crystal & space group & system & functional & remark & result & measured \\
\hline
rock-salt hafnium monocarbide & - & (0 0 1) face, 11.5 Å thick & GGA-PBEsol & - & specific surface energy 1.97 J/m2 & HfC (phase not stated): mean surface energy 1.825 J/m² (1773 K, multiphase equilibrium) \\
ordered AlTe0.5Se0.5 & R3m, rhombohedral & - & PBE+D3(BJ) & - & V/N 27.4 Å3/atom & - \\
Cu4Zn & I4/m, tetragonal & - & revPBE & - & density of states within about 0.2 eV of the Fermi energy 0.283 states/eV per atom & - \\
Sc2AlInSi4O14 & C2, monoclinic & - & GGA-PBE & doubtful: it includes the strain energy of another functional's geometry & ΔE_f -2.76 eV/atom & - \\
orthorhombic MnP & Pnma & (001) surface, 11.7 Å film & GGA-PBE & - & net magnetization 0.85 μB per atom & - \\
anatase (titania) & - & - & HSEsol & - & computed minimum direct band gap 3.860 eV & smallest direct gap 3.98 eV (anatase, experiment quoted from earlier work) \\
TaWS4 & P-6m2, hexagonal & I dopant on a S site (next to 3 Ta), site fraction 1/16 & rev-vdW-DF2 & - & a 3.264 Å; unit cell dimension c 12.64 Å; ⟨d_NN⟩ (dopant site, 3-fold coordination) 2.835 Å; lattice volume change on a per-atom basis 3.828 % & - \\
ordered W0.5Mo0.5N & P3m1, trigonal & S dopant on a N site (site 1 of 8), 12.5% S-doped & WC & - & density of states within about 0.4 eV of the Fermi energy 0.472 states/eV per atom & - \\
BaSrPb2S4O16 & Pm, monoclinic & - & GGA-PBE & - & mean bond length at the Ba site for 10-fold coordination 2.882 Å; mean bond length at the Sr site for 10-fold coordination 2.795 Å & - \\
β-tin elemental silicon & I4_1/amd, tetragonal & - & GGA-PBEsol & - & a 4.774 Å; unit cell dimension c 2.650 Å; crystal density 3.089 g cm⁻³; average nearest-neighbour interatomic distance 2.477 Å; minimum interatomic distance 2.477 Å & Si (Fd-3m): density 2.33 g/cm³ (bulk) \\
NaLiGa2Te4 & I-4, tetragonal & (1 0 0) face, 13.5 Å thick & HSE06@PBE & - & E_vac − E_VBM 5.79 eV & - \\
hexagonal close-packed aluminium & - & (10-10) face, 14.8 Å thick & PW91 & doubtful: it includes the strain energy of another functional's geometry & specific surface energy 0.76 J/m2 & Al (Fm-3m): mean surface energy 0.98 J/m² \\